Calculated properties

Cu2SO3 (space group P2_1/c)
functional: mBJ
calculated Eg^dir: 2.186 eV

2H-copper aluminum oxide, under uniaxial strain of +0.8% in the [11-20] direction
functional: r²SCAN+D3(BJ)
remark: doubtful
hole effective mass mh* harmonically averaged over directions: 8.976 m_e
measured: unstrained CuAlO2 (delafossite 3R, R-3m): hole mass = 0.6 m_e (single crystal, in the basal plane, 300 K, ARPES)

C4Br2F6Te (space group C2/c), under an applied pressure of 1.5 GPa
functional: rev-vdW-DF2
calculated band gap: 2.47 eV

ZrIrSi (space group P-62m)
functional: r2SCAN meta-GGA
mean density of states in a window of roughly ±0.2 eV centred on EF: 0.322 states/eV per atom

Nb8Ru (space group I4/mmm), under uniaxial strain of +0.5% in the [100] direction
functional: PET-MAD-S 1.6 (machine-learned potential)
V/N: 17.6 Å³/atom

Be3PbS4 (space group P-43m)
functional: HSE06 hybrid DFT
min. optical phonon freq. at Γ (imag. as negative): 95.67 cm^-1

ScAl3BN5 (space group Cm), on the lattice of GaAl3BN5
functional: r2SCAN meta-GGA
calculated band gap: 2.78 eV

Hg3RbK2Bi2 (space group P3m1)
functional: DFT (PBEsol)
ΔHf: -0.22 eV per atom

InGaS3 (space group Cmc2_1)
functional: PBEsol+D3
hole effective mass mh* harmonically averaged over directions: 0.782 m_e

RbYIn2Br6 (space group R3), at the lattice parameters of RbYIn2Cl6
functional: DD-r²SCANH
calculated band gap: 4.43 eV

Ti2RuNiAs2 (space group I-42d)
functional: MACE-MPA-0 (machine-learned potential)
min. optical phonon freq. at Γ (imag. as negative): 123.2 cm^-1

Fe2PtNiN (space group P4/mmm), under an applied pressure of 10 GPa
functional: r2SCAN meta-GGA
mean density of states in a window of roughly ±0.2 eV centred on EF: 0.533 states/eV per atom
spin polarization ratio near the Fermi energy: -67.92 %
largest atomic spin magnetic moment: 2.803 Bohr magnetons
orbital contribution to the magnetic moment of the most magnetic element: 0.044 Bohr magnetons

VNi3 (space group P63/mmc)
functional: LAK
mean density of states in a window of roughly ±0.2 eV centred on EF: 0.797 states/eV per atom

C2N2S3 (space group Pnma), under an applied pressure of 2 GPa
functional: rVV10
V/N: 16.9 Å³/atom
measured: C2N2S3 (Pnma) at ambient pressure: volume = 19.37 Å³/atom (diffraction)

Sc2S2Te (space group Immm), biaxially strained by -1.5% in the (001) plane
functional: GLLB-SC
hole effective mass mh* harmonically averaged over directions: 0.318 m_e

ordered LiSn0.5Ge0.5S2 (space group Cm), -1.5% biaxial (100) strain at constant perpendicular cell length
functional: Hartree-Fock
calculated band gap: 8.33 eV